MgHf₂O₅ (No. 63) | GGA-PBE (remark: doubtful) | m_h* (harmonic average over directions): 1.045 mₑ
Mg₃Ir (No. 194) | r²SCAN | mean atomic volume: 18.3 Å3/atom; vs lab value: volume 18.43 Å³/atom (diffraction)
Al₄NPAs₂ (No. 82) | LAK | theoretical band gap: 1.70 eV
Mn₂Sb₂Te₅ (No. 164), spin polarization neglected | r²SCAN | near-Fermi-level density of states (DOS, window half-width ≈ 0.2 eV): 0.743 states/eV per atom
W₂S₃Te (No. 44), (010)-plane biaxial strain: +1.6% | PBE+D3(BJ) | longest S bond length in the first coordination shell: 2.437 Å | perpendicular strain ε_⊥ along the (010) normal: -0.585 %
Ba₂LaTaO₆ (No. 148), at 16 GPa | GGA-PBE | mean atomic volume: 14.9 Å3/atom
Bi₂Sb₄Se₂Te₇ (No. 12) | PBE+D3(BJ) | unit cell dimension a: 22.09 Å | lattice parameter b: 4.243 Å | lattice parameter c: 10.18 Å | D_calc: 7.023 g/cm3 | mean nearest-neighbor separation: 3.003 Å | β (conventional cell): 104.1 deg
Ta₇NbC₂N₂ (No. 6), (010)-plane biaxial strain: -2.4% | GGA-PBEsol | near-Fermi-level density of states (DOS, window half-width ≈ 0.4 eV): 0.349 states/eV per atom | energy difference ΔE with respect to the unstrained lattice: 27.49 meV atom⁻¹ | mean in-plane stress σ_∥ (positive = tensile): -14.16 GPa